LDA gives cubic SrTiO3 (Pm-3m) ((001) in-plane biaxial strain of +1.5%) a conduction-band effective mass of 0.54 m_e. Experimentally, SrTiO3 (Pm-3m) has an electron mass of 1.5 mₑ (a cyclotron mass, at a low temperature, by quantum oscillations, on electron-doped single crystals). PBEsol predicts that the lutetium indium gallium oxide LuInGa2O6 (R3) has a conduction-band effective mass of 0.24 m_e. SCAN gives ordered Sn0.5Si0.5O2 (F-43m) a conduction-band effective mass of 0.51 m_e. mBJ predicts that β-Si3N4 ((10-10) in-plane biaxial strain of +1%) has a conduction-band effective mass of 0.52 m_e. In experiments on Si3N4 (amorphous), the electron mass is 0.5 m_e (film, approximate value). r2SCAN+D3(BJ) gives the indium gallium aluminum phosphide In3Ga2AlP6 (C2) a conduction-band effective mass of 0.15 m_e. AM05 gives ZrGeSi2O8 (P3m1) a conduction-band effective mass of 0.88 m_e. PBE gives ordered Sn1.5Ge1.5N4 (P-6) a conduction-band effective mass of 0.18 m_e. PBEsol predicts that NaZnHBr2 (Pmmm) has a conduction-band effective mass of 0.69 m_e. PBEsol predicts that the lead zinc sulfide PbZn3S4 (P3m1) has a conduction-band effective mass of 0.64 m_e. PBEsol predicts that ordered Hf0.75Zr0.25O2 (P-42m) (uniaxially strained by -2% along [001]) (remark: doubtful: two programs disagree under PBEsol) has a conduction-band effective mass of 0.79 m_e. PBE gives Li2SbNbO6 (R3) a conduction-band effective mass of 0.72 m_e. PBE predicts that Al3P2As (P3m1) has a conduction-band effective mass of 0.33 m_e. LDA predicts that WMo3Se3Te5 (P3m1) (+2.25% shear strain between [1-100] and [0001]) has a conduction-band effective mass of 0.47 m_e. PBE gives Y2GeSiO7 (Cm) (+1% biaxial strain parallel to (010), zero out-of-plane strain) a conduction-band effective mass of 0.48 m_e. PBEsol gives the lead cadmium sulfide PbCdS2 (P3m1) (same cell size and shape as PbCdSe2) a conduction-band effective mass of 0.32 m_e. GFN1-xTB (tight binding) predicts that B3NP2 (P3m1) has a conduction-band effective mass of 0.49 m_e.